Simulation summary

Ta3Al3C5 (space group P63/mmc) by r2SCAN → V/N 11.1 Å³ per atom
CsCl-type AlPd, at 10 GPa by PET-OMAD-S (machine-learned potential) → V/N 13.3 Å³ per atom
hexagonal NiNaO2 (space group #194) by MACE-MPA-0 (machine-learned potential) → V/N 12.0 Å³ per atom [measured: NiNaO2 (C2/m): volume 9.98 Å³/atom (diffraction)]
wurtzite HgTe, at 0.5 GPa by PBEsol → V/N 34.2 Å³ per atom [measured: HgTe (F-43m) at ambient pressure: volume 34.01 Å³/atom (diffraction)]
hexagonal Sn (space group #194) by LDA → V/N 32.9 Å³ per atom [measured: Sn (I41/amd): volume 27.06 Å³/atom (298 K, diffraction)]
Mg6CdZnO8 (space group C2/m) by MACE-MPA-0 (machine-learned potential) → V/N 10.2 Å³ per atom
tetragonal Li3SbO4 (space group #139) by vdW-DF-cx → V/N 9.5 Å³ per atom [measured: Li3SbO4 (P2/c): volume 9.49 Å³/atom (293 K, diffraction)]
trigonal Ag3Rb5 (space group #156) by RPBE → V/N 57.0 Å³ per atom